{"compound": "GeSc2Se2S2", "space_group": "Imm2, No. 44", "method": "DFT-PBE", "atomic volume [Å³ per atom]": 22.5}
{"compound": "4H-Au", "space_group": "P63/mmc", "method": "DFT-PBEsol", "atomic volume [Å³ per atom]": 17.3, "observed": "Au (Fm-3m): volume 16.88 Å³/atom (293 K, diffraction)"}
{"compound": "MoP2", "space_group": "Cmc2_1, No. 36", "method": "SevenNet-l3i5 (machine-learned potential)", "atomic volume [Å³ per atom]": 14.9}
{"compound": "AlRu2Mo", "space_group": "Fm-3m, No. 225", "method": "PET-OMat-S (machine-learned potential)", "atomic volume [Å³ per atom]": 14.2}
{"compound": "corundum-type Ti2O3", "method": "MACE-MPA-0 (machine-learned potential)", "atomic volume [Å³ per atom]": 10.6, "observed": "volume 10.53 Å³/atom (diffraction)"}
{"compound": "CuNa3O2", "space_group": "R-3c, No. 167", "method": "DFT-PBE", "atomic volume [Å³ per atom]": 15.2}
{"compound": "CdSrSi3", "space_group": "I4mm, No. 107", "method": "DFT-PBE", "atomic volume [Å³ per atom]": 21.6}
{"compound": "SnGeSi8", "space_group": "P1, No. 1", "method": "DFT-PBEsol", "atomic volume [Å³ per atom]": 21.5}
{"compound": "Cd5S2SeTe2", "space_group": "R3m, No. 160", "method": "PET-MAD-S 1.6 (machine-learned potential)", "atomic volume [Å³ per atom]": 29.8}
{"compound": "AcOCl", "space_group": "P4/nmm, No. 129", "method": "DFT (LDA)", "atomic volume [Å³ per atom]": 20.2, "observed": "volume 21.31 Å³/atom (diffraction)"}
{"compound": "ZnCd2Te3", "space_group": "I-4m2, No. 119", "method": "bond-order (force field)", "atomic volume [Å³ per atom]": 31.7}
{"compound": "HfSnSi2O8", "space_group": "I-4", "method": "DFT-PBEsol", "atomic volume [Å³ per atom]": 9.8}
{"compound": "GaInPAs", "space_group": "Pm, No. 6", "method": "DFT-PBEsol", "atomic volume [Å³ per atom]": 23.9}
{"compound": "Sn3Si7C2", "space_group": "Cm", "method": "DFT-PBEsol", "atomic volume [Å³ per atom]": 18.0}
{"compound": "WAlN2", "space_group": "Cm", "method": "DFT-PBE", "atomic volume [Å³ per atom]": 9.6}
{"compound": "Zn3Li2Te4", "space_group": "P-43m, No. 215", "method": "DFT-PBEsol", "atomic volume [Å³ per atom]": 26.0}